Calculated properties

PBEsol+DMFT gives tetragonal CaIrNiP2 in #119 a largest lasting moment of a d shell in the paramagnet of 0.117 μB, a largest instantaneous moment of a d shell of 0.972 μB and a mass enhancement of the quasiparticles of 1.154. HSEsol gives tetragonal YScCu in #107 an elastic Debye temperature of 323.0 K. optB88-vdW predicts that hexagonal RbBaBi in #194 has a volume of 41.6 Å³/atom. PBEsol gives LiZn2GaPb in I-4m2 (on the lattice of LiZn2GaAl) a density of states within about 0.2 eV of the Fermi level of 0.181 states/eV per atom. HSE06 predicts that cubic AgTeF6 in #225 (+2.4% biaxial strain in the (111) plane, other dimensions held) has a lowest optical phonon at the zone centre (negative if imaginary) of 49.06 cm⁻¹. PET-OMAD-S (machine-learned potential) gives tetragonal TaRh in #123 a shear modulus (Hill average) of 81.05 GPa, a Young's modulus (Hill average) of 218.0 GPa, an elastic constant C11 of 379.7 GPa, an elastic constant C12 of 117.1 GPa, an elastic constant C13 of 187.0 GPa and an elastic constant C33 of 380.7 GPa. HSE06+D3 predicts that trigonal HfPtS4 in #164 (-2% biaxial strain in the (0001) plane) has a calculated band gap of 1.43 eV. r2SCAN predicts that cubic ErPtBi in #216 (+1% biaxial strain in the (001) plane) has a volume of 25.1 Å³/atom. r2SCAN+D3(BJ)-ATM predicts that rhombohedral Zn2SnSiO6 in #146 has a lowest optical phonon at the zone centre (negative if imaginary) of 113.1 cm⁻¹, a mean electronic relative permittivity of 4.022, a long-wavelength refractive index (mean over directions) of 2.005 and a birefringence (extraordinary less ordinary index) of -0.033. rVV10 predicts that orthorhombic Au2Al in #36 has a density of states within about 0.2 eV of the Fermi level of 0.295 states/eV per atom. rVV10 predicts that 1T-PdSe2 in #164 has a density of states within about 0.2 eV of the Fermi level of 0.440 states/eV per atom and a mean Fermi velocity of 5.218 10⁵ m/s. PBEsol gives rhombohedral Ga2PSb in #160 (+2.4% biaxial strain in the (0001) plane, other dimensions held) a lowest optical phonon at the zone centre (negative if imaginary) of 39.72 cm⁻¹. PBEsol predicts that monoclinic Cu2Al2S3Te in #5 (+2.25% biaxial strain in the (100) plane, other dimensions held) (remark: without LO-TO splitting) has a top optical phonon of 394 cm-1. r2SCAN0 predicts that anatase HfO2 (at 6 GPa) has a volume of 13.3 Å³/atom. Experimentally, HfO2 (P21/c) at ambient pressure has a volume of 11.53 Å³/atom (diffraction). r2SCAN gives tetragonal YAgGa2Al in #119 an elastic constant C33 of 185.8 GPa, an elastic constant C44 of 62.58 GPa, a Poisson's ratio (Hill average) of 0.242, a longitudinal speed of sound in a polycrystal of 5.103 km/s, a transverse speed of sound in a polycrystal of 2.975 km/s and an elastic Debye temperature of 368.6 K. PBEsol gives Ac2Lu2Te5S in Cm a volume of 31.4 Å³/atom. vdW-DF-C09 predicts that monoclinic ZrO2 in #12 has a volume of 14.8 Å³/atom. When ZrO2 (P21/c) is measured, the volume is 11.74 Å³/atom (diffraction). PBEsol gives rhombohedral ZrSiC2 in #160 a volume of 13.1 Å³/atom. SevenNet-l3i5 (machine-learned potential) gives cubic In3PtSn8 in #221 a volume of 30.8 Å³/atom. PBEsol predicts that orthorhombic CuSn4 in #68 (+2% uniaxial strain along [010], other dimensions held) (remark: doubtful) has an energy relative to the unstrained cell of 3.036 meV/atom. AM05 gives tetragonal SrCaAl in #129 (on the lattice of SrCaZn) a density of states within about 0.2 eV of the Fermi level of 1.067 states/eV per atom. r2SCAN predicts that In4PAs2Sb in Pmm2 has an energy of formation of -0.33 eV/atom. MACE-MPA-0 (machine-learned potential) gives WNi3MgZn in I4/mmm a bulk modulus of 133 GPa. PBEsol predicts that rhombohedral CaRuPb2O6 in #148 has a transverse speed of sound in a polycrystal of 2.278 km/s and an elastic Debye temperature of 319.0 K. r2SCAN+SOC predicts that trigonal AgLi2LaP2 in #164 has a volume of 18.2 Å³/atom. LDA+U predicts that triclinic CoSnCl4F2 in #2 has a largest spin moment on one atom of 2.592 μB. PBEsol gives Zn3GaAl in P63mc a bulk modulus of 81 GPa. HSE06 gives rhombohedral GaAlNP in #160 (+1% biaxial strain in the (0001) plane) an energy relative to the unstrained cell of 2.127 meV/atom and a mean in-plane stress, positive in tension of 2.253 GPa. PBEsol gives SrAgAs in P63/mmc a volume of 24.1 Å³/atom. When it is measured, the volume is 24.55 Å³/atom (diffraction). r2SCAN predicts that tetragonal YZrInGa in #99 (remark: doubtful) has a mean Fermi velocity of 3.233 10⁵ m/s. HSE06 predicts that Y2Rh6BC in Fm-3m has a density of states within about 0.2 eV of the Fermi level of 0.384 states/eV per atom. r2SCAN predicts that Cd2Zn3S3Se2 in R3m has an energy of formation of -0.84 eV/atom.